Simulation summary

elemental selenium (Se) (#221) (+2.4% biaxial strain in the (001) plane) was studied in r2SCAN+D3(BJ), where its volume equals 22.6 Å³/atom. As measured, unstrained Se (P21/c) has a volume of 29.25 Å³/atom (150 K, diffraction).